DFT results

crystal & symmetry & system & method & remark & result & experimental value \\
\hline
V4Al2O9 & P-3c1 & - & HSE06 hybrid DFT & - & volume 9.5 Å³/atom & - \\
Ni7TaP2 & I4/mmm & - & r2SCAN meta-GGA & - & bulk modulus 215 GPa & - \\
Ca6CrRuN6 & R3 & - & r2SCAN meta-GGA & - & bulk modulus 96 GPa & - \\
CdMgCa3O5 & Cm & - & a search for surface states (r2SCAN) & may differ on a face or cut of like energy & calculated part of the gap that surface states fill 0.29 eV; calculated reach of filled surface states into the gap 0.00 eV; calculated reach of empty surface states into the gap 0.29 eV & - \\
Be4AuCu & F-43m & - & r2SCAN meta-GGA & - & density 8.37 g/cm³; cohesive energy 3.93 eV/atom; states at Fermi level 0.127 per eV per atom & - \\
Zn6PtO8 & Fm-3m & - & the study of doping limits (r2SCAN, against HSE06's band edges) & - & p-type doping limit above the valence-band top 0.85 eV; n-type doping limit below the conduction-band bottom 0.91 eV; lower doping limit 0.85 eV & - \\
Nb4Hf3Sr2Ba2O15 & P21/c & - & r2SCAN meta-GGA & - & formation energy -3.24 eV/atom & - \\
Hf2PN2 & P63/mmc & - & r2SCAN meta-GGA & - & density 9.54 g/cm³; energy above competing phases 103 meV/atom; cohesive energy 6.65 eV/atom; states at Fermi level 0.30 per eV per atom & - \\
Rh3La4(321) surface & I-43d & - & r2SCAN+rVV10 & perhaps lowered by a distortion & surface energy 1.13 J/m2 & - \\
Ca6Sn13Te20 & P4/mmm & - & r2SCAN+rVV10 & - & shear modulus 20 GPa; Young's modulus 52 GPa & - \\
Heusler GaHfNi2(110) surface & - & nonmagnetic calculation & r2SCAN meta-GGA & - & work function 4.11 eV & - \\
W3CoB3 & Cmcm & - & revTPSS & - & volume 10.1 Å³/atom & volume 10.24 Å³/atom (diffraction) \\
BaSrSi2N4 & Pbcm & - & r2SCAN+rVV10 & - & volume 14.3 Å³/atom & - \\
Rh3Ni2La & P6/mmm & - & r2SCAN meta-GGA & - & shear modulus 74 GPa; Young's modulus 194 GPa & - \\
NiScB3(010) surface & Cmcm & - & r2SCAN meta-GGA & - & adsorption energy of whole H2O in r2SCAN -0.68 eV & - \\
Al7Mg2Li3Sb4Te8 & P1 & - & derived from HSE06, and from the study of doping limits (r2SCAN+rVV10, against HSE06's band edges) & - & span between the two doping limits 0.46 eV & - \\
Al4As6O21 & P-62c & - & r2SCAN meta-GGA & - & volume 15.8 Å³/atom & - \\
Al2PdRu & Pmma & - & r2SCAN meta-GGA & - & shear modulus 98 GPa; Young's modulus 252 GPa & - \\
Hf3C2As2 & R-3m & - & DFT (PBEsol) & - & formation energy -0.79 eV/atom & - \\
Rb14Si4Te3F24 & R3 & - & r2SCAN meta-GGA & - & magnetic moment 0.00 μB/atom & - \\
Al2Te2Se & Cc & point defect Zn_Al & r2SCAN+rVV10, against HSE06's band edges & - & Zn's acceptor level above the valence-band top 0.63 eV; defect's deepest level, from the nearer band edge 0.63 eV & - \\
BiPd2 & I4/mmm & - & r2SCAN meta-GGA & - & formation energy -0.23 eV/atom & - \\
NbCuF8 & P2/c & - & r2SCAN meta-GGA & - & formation energy -2.64 eV/atom & - \\
SnGa2MgN4 & P-421c & - & r2SCAN meta-GGA & - & volume 12.6 Å³/atom & - \\
CoMoP & P-62m & - & r2SCAN meta-GGA & - & bulk modulus 268 GPa & - \\
Re3ScN6 & P6322 & - & r2SCAN meta-GGA & - & volume 11.3 Å³/atom & - \\
SrTe2O7 & P212121 & - & r2SCAN meta-GGA & - & formation energy -1.51 eV/atom & - \\
TaGdO4 & P2/c & - & HSE06 hybrid DFT & - & calculated band gap 5.66 eV & - \\
ZrMg22Nd6 & R3m & nonmagnetic calculation & r2SCAN meta-GGA & - & volume 25.9 Å³/atom & - \\
TaNb2Re3 & P-3m1 & - & r2SCAN meta-GGA & - & magnetic moment 0.00 μB/atom & - \\
W11TaTi8N20 & P4mm & - & r2SCAN meta-GGA & - & calculated band gap 0.00 eV & - \\
fluorite CdF2 & Fm-3m & (210) surface & r2SCAN meta-GGA & - & adsorption energy of CO by the try's functional -0.46 eV & - \\